TcPd (P-6m2) | DFT-r2SCAN | energy of formation: 0.12 eV per atom
MnO2 (manganese dioxide) (Fd-3m) | r2SCAN+U | energy of formation: -1.77 eV per atom [experiment: MnO2 (phase not stated): formation enthalpy = -520 kJ/mol (298 K)]
α-magnesium orthosilicate, sodium interstitial | the study of a defect (r2SCAN, against HSE06's band edges, with one trapped carrier's self-interaction removed) | defect's formation energy in mid-gap, under the growth that favours it: 0.89 eV | mid-gap cost of interstitial Na from its element: 0.43 eV
KTa6Ni30Cu6Te6 (Cmmm) | r2SCAN+rVV10 | shear modulus: 34 GPa | Young's modulus: 83 GPa
V5Ni2Ru (P-4m2) | DFT-r2SCAN | largest atomic moment: 0.59 μB | magnetisation: 0.29 T | size of the spin polarisation at Fermi level: 41 % | lead of parallel spins over the best other order: 7 meV per magnetic atom
Ag4Bi2O5 (Pnna) | DFT-r2SCAN | net moment: 0.00 μB per atom
Cu2Mg8S9 (P-31m) | r2SCAN+rVV10 | energy of formation: -1.41 eV per atom
Zn3Ga2N4 (P63/mmc), (10-12) face | DFT-r2SCAN (remark: may be polar) | surface energy: 1.68 J/m²
Gd2MgZrO6 (Ibca) | DFT-HSE06 | energy of formation: -3.34 eV per atom
W9Tc11Zn3Si37 (P4) | DFT-r2SCAN | bulk modulus: 228 GPa
Ti2RuO6 (P42/mnm) | DFT-r2SCAN | shear modulus: 103 GPa | Young's modulus: 270 GPa
AuAlTe2 (I-42d) | HSE06 with spin-orbit coupling | excess of the least direct gap over the band gap by HSE06 with spin-orbit coupling: 0.00 eV | narrowing of HSE06's band gap by spin-orbit coupling: 0.17 eV
Ca2Hf3O8 (P-1), (201) surface | RPBE | adsorption energy of H2O by RPBE: -0.75 eV
WO3 (tungstic oxide) (P1) | DFT-r2SCAN | energy of formation: -1.83 eV per atom [experiment: WO3 (distorted ReO3 type): formation enthalpy = -200 kcal/mol (298 K)]
Gd2Mg3Si3O12 (I41/acd), (101) face | DFT-r2SCAN | surface energy: 1.70 J/m²
Sb2O3 (diantimony trioxide) (R-3c) | DFT-r2SCAN | volume: 15.8 Å³ per atom [experiment: Sb2O3 (Fd-3m): volume = 17.10 Å³/atom (diffraction)]